Calculated properties

We ran optB86b-vdW on calcium hydride iodide (space group P4/nmm) and found that its net moment is 0.0 μB/atom. When NaLi₂Bi (space group Fm3̄m) is calculated with r2SCAN+rVV10, the density is 4.91 g/cm³, the energy above competing phases is -17 meV/atom and the cohesive energy is 2.33 eV/atom. We ran linear response in r2SCAN on ThPd₂Ge₂ (space group P4/nmm) and found that its electron-phonon coupling λ is 0.46. When CaZn₅ (space group P6/mmm) is calculated with DFT (r2SCAN), the highest vibration at Γ, without the longitudinal shift is 235 cm⁻¹, the lowest optical vibration is 87 cm⁻¹ and the frequency of Ca in step with its own copies is 172 cm⁻¹. When ThBeGa₂B (space group I4mm) is calculated with DFT (r2SCAN), the density is 8.52 g/cm³, the energy above competing phases is 295 meV/atom, the cohesive energy is 4.54 eV/atom and the states at Fermi level is 0.33 per eV per atom. When Nb₅Bi₂ (space group I4/mmm) is calculated with PBEsol with the coupling to phonons, the Sommerfeld coefficient γ is 21.56 mJ/(mol K²). When Zr₄P₃Te₂ (space group R3̄m) is calculated with r2SCAN+rVV10, from the Fermi surface, the mean plasma frequency is 3.50 eV. When Sr3(AsO4)2 (space group R-3m) is calculated with DFT (r2SCAN), the hole mass in the heaviest direction is 5.34 mₑ, the holes' distance to the next band at their edge is 0.00 eV, the electrons' least distance to the next band, among the states near their edge is 1.10 eV and the holes' least distance to the next band, among the states near their edge is 0.00 eV. We ran r2SCAN+rVV10 on AcThBiSb (space group R3m) and found that its density is 9.14 g/cm³, its energy above competing phases is 31 meV/atom, its cohesive energy is 5.04 eV/atom and its states at Fermi level is 0.49 per eV per atom. When thorium monoselenide (space group Fm3̄m) is calculated with phonons alone in PBEsol, at 300 K, the mean free path of electrons at 300 K is 9.1 nm. When LaScZr (space group R3m) is calculated with DFT (r2SCAN), the density is 5.56 g/cm³ and the states at Fermi level is 1.448 per eV per atom. We ran DD-r2SCANH with spin-orbit coupling on CsRbPb₂Br₆ (space group I4̄2m) and found that its excess of the least direct gap over the band gap by DD-r2SCANH is 0.00 eV. We ran DFT (r2SCAN) on Sr₆NiGe (space group P3m1) and found that its theoretical band gap is 0.0 eV. We ran r2SCAN+rVV10 on NaAgTe₆ (space group P4/mmm) and found that its density is 6.40 g/cm³, its cohesive energy is 2.60 eV/atom and its states at Fermi level is 0.44 per eV per atom. When niobium(V) oxynitride (space group Pca2₁) is calculated with optB86b-vdW, the volume is 10 Å³/atom. Experiment gives NbON (P21/c) a volume of 10.65 Å³/atom (diffraction). We ran DFT (r2SCAN) on Sr₂FeSi₂O₇ (space group P4̄2₁m) and found that its volume is 14 Å³/atom. We ran DFT (r2SCAN) on Li8Ba (space group P-3m1) and found that its highest vibration at Γ, without the longitudinal shift is 322 cm⁻¹, its lowest optical vibration is 57 cm⁻¹ and its frequency of Ba in step with its own copies is 46 cm⁻¹. We ran DFT (r2SCAN) on Nb₆ZnTe (space group Pm3̄) and found that its net moment is 0.0 μB/atom. We ran hybrid DFT (HSE06) on DyOCl (space group P4/nmm) (remark: 4f levels left out) and found that its theoretical band gap is 6.4 eV. Measurements on it find an optical gap of 5.72 eV (tetragonal PbFCl-type, powder, diffuse reflectance spectroscopy). We ran DFT (r2SCAN) on BaIn₂ (space group P6₃/mmc) and found that its volume is 33 Å³/atom. When ZnInGa3 (space group I4mm) is calculated with linear response in r2SCAN, the electron-phonon coupling λ in r2SCAN is 0.96. When Cs₂KSb (space group P6₃/mmc) is calculated with hybrid DFT (HSE06), the theoretical band gap is 0.8 eV. We ran DFT (r2SCAN) on Cd₂SiS₄ (space group I4̄) and found that its net moment is 0.0 μB/atom. We ran DFT (r2SCAN) on HfTaMo (space group I4mm) and found that its density is 13.74 g/cm³, its energy above competing phases is 79 meV/atom, its cohesive energy is 6.70 eV/atom and its states at Fermi level is 1.23 per eV per atom.